According to HSE12s, A15 Mo3Si has a mean density of states in a window of roughly ±0.4 eV centred on EF of 0.387 states/eV per atom.
According to DFT (PBEsol), Mg8Ag6AlGa [#139] has a K0 of 66 GPa.
According to DFT (PBEsol), a neutral Al vacancy in Gd3AlO6 [Cmc21] (40-atom cell) (remark: doubtful) has a total spin moment ms of the cell of 81 Bohr magnetons and a maximum site-projected spin moment of 6.838 Bohr magnetons.
According to DFT (r2SCAN), a two-dimensional structure of Sn2Se3 [#166] (1L nanosheet) has a mean density of states in a window of roughly ±0.2 eV centred on EF of 0.339 states/eV per atom.
At the PET-OMAD-S (machine-learned potential) level, Al5GaN2As4 [#8] shows a formation energy of -0.4 eV per atom.
According to DFT (r2SCAN), As substituting for S in CuAlSTe [I212121] (1 in 8) has a substitution energy of 1.7 eV.
At the PET-OMAD-S (machine-learned potential) level, La3Pt3P2 [#63] (remark: without LO-TO splitting) shows a top zone-centre optical mode of 316 cm-1.
According to DFT (PBEsol), CdSbP [#5] has a calculated bandgap energy of 0.2 eV.
According to r2SCAN+rVV10, a molybdenum-on-iron substitution (15-fold site) in xifengite (Fe5Si3) (on 1 of 20 sublattice sites) (remark: doubtful: the cells may differ in a second way, such as a distortion that only some of them made, so their differences needn't come from the stated change) has a mean density of states in a window of roughly ±0.4 eV centred on EF of 0.549 states/eV per atom, a spin polarisation near the Fermi level of -46.32 %, a total spin moment ms of the cell of 37.85 Bohr magnetons and a maximum site-projected spin moment of 2.888 Bohr magnetons.
According to hybrid DFT (HSE06), the (010) surface of Ba2CN2Br2 [C2/m] (11.5 Å film) has a calculated bandgap energy of 4.0 eV.
At the DFT (PBEsol) level, a neutral Se interstitial in Y3CuSiSe7 [P63] (24-atom cell) shows a calculated widest DOS gap near the Fermi level EF of 1.195 eV and a calculated energy gap between occupied and unoccupied states of 1.195 eV.
At the MS1 level, Sc2InN [Cmcm] shows a mean density of states in a window of roughly ±0.2 eV centred on EF of 0.652 states/eV per atom.
According to hybrid DFT (HSE06), SrTaNiAs2 [F222] has a mean density of states in a window of roughly ±0.4 eV centred on EF of 0.497 states/eV per atom, a Hill-averaged shear modulus GH of 27.71 GPa, an E_Hill of 74.27 GPa, a single-crystal elastic constant C11 of 132.3 GPa, a single-crystal elastic constant C12 of 66.77 GPa and a single-crystal elastic constant C13 of 51.57 GPa.
According to r2SCAN+SOC, the (001) surface of TaW2Mo8 [C2/m] (5.9 Å film) has a vacuum work function of 3.8 eV.
At the hybrid DFT (HSE06) level, a neutral vacancy on the nitrogen sublattice (site 1 of 6) in InAl5N6 [#156] (periodic cell with 48 atoms) shows a calculated energy gap between occupied and unoccupied states of 0.000 eV and a maximum site-projected spin moment of 0.059 Bohr magnetons.
As measured, YbSn3 (Pm-3m) has a formation enthalpy of -45.86 kcal/mol (AuCu3 type, 298 K, DTA). According to DFT (r2SCAN), AuCu3-type YbSn3 has a formation energy of -0.5 eV per atom.
According to DFT (PBEsol), the Sr2IrN2(001) surface [#139] (6.2-Å-thick slab) has a mean density of states in a window of roughly ±0.2 eV centred on EF of 0.940 states/eV per atom.
According to SCAN0, Mg2CdS2Se [#36] has a median energy of optical excitations of 8.407 eV.
At the DFT-LDA level, W2Al3Ge [#38] (remark: doubtful: it includes the strain energy of another functional's geometry) shows an excess enthalpy over a mechanical mixture of I4/mmm WGe2 and I4/mmm WAl2 of -29.13 meV/atom.
At the DFT (PBEsol) level, the (110) surface of Sc2FePt [P4/mmm] (6.7 Å film) shows a vacuum work function of 4.0 eV.
At the DFT (PBEsol) level, HfZr2Ru3 [P-3m1] shows a mean density of states in a window of roughly ±0.4 eV centred on EF of 0.324 states/eV per atom, a Hill-averaged shear modulus GH of 89.50 GPa, an E_Hill of 234.1 GPa, a single-crystal elastic constant C11 of 316.5 GPa, a single-crystal elastic constant C12 of 137.7 GPa and a single-crystal elastic constant C13 of 154.3 GPa.
Experiment gives NiTi (P21/m) a volume of 13.70 Å³/atom (diffraction). At the DFT (PBEsol) level, NiTi [I4/mmm] shows a cell volume per atom of 13 Å³ per atom.
According to HSE12, a molybdenum-on-chromium substitution in Cu4CrSe4 [#121] (on 1 of 4 sublattice sites) has a total spin moment ms of the cell of 8 Bohr magnetons and a maximum site-projected spin moment of 3.265 Bohr magnetons.
According to DFT (r2SCAN), Cu8Zn4Sn4CSe15 [Cm] has a calculated energy gap between occupied and unoccupied states of 0.000 eV.
At the DFT (PBEsol) level, Hf3Mn2Ir [#123] shows a cell volume per atom of 16 Å³ per atom.
At the DFT-LDA level, a hafnium-on-titanium substitution in Ti2AlSn [#123] (on 1 of 16 sublattice sites) shows a mean density of states in a window of roughly ±0.4 eV centred on EF of 0.786 states/eV per atom.
According to DFT (PBEsol), an iridium-on-silicon substitution in HP3-SiS2 (on 1 of 8 sublattice sites) has a total spin moment ms of the cell of 0.999 Bohr magnetons and a maximum site-projected spin moment of 0.414 Bohr magnetons.
At the DFT (r2SCAN) level, Ge substituting for P (site 2 of 4) in a sheet of SiP2 (1 in 32) shows a unit cell dimension a of 3.460 Å, a b lattice parameter of 10.12 Å, a thickness t measured between outermost atomic centres of 5.567 Å, a mean dopant-site bond length (CN = 3) of 2.372 Å and an areal strain based on area per atom of -0.925 %.
According to optB88-vdW, the HfTiCu(001) surface [#129] (10.6-Å-thick slab) has a mean density of states in a window of roughly ±0.2 eV centred on EF of 1.347 states/eV per atom.
At the DFT (PBEsol) level, a titanium-on-molybdenum substitution in TaWMo2N4 [#164] (on 1 of 8 sublattice sites) shows a substitution energy of -3.3 eV.
According to r2SCAN+SOC, the LaRhGe(110) surface [#109] (4.6-Å-thick slab) has a vacuum work function of 3.0 eV.
At the DFT-LDA level, an indium-on-gallium substitution (site 2 of 4) in Ga4AlP3Sb2 [#8] (on 1 of 12 sublattice sites) (remark: doubtful: it includes the strain energy of another functional's geometry) shows a substitution energy of 0.5 eV.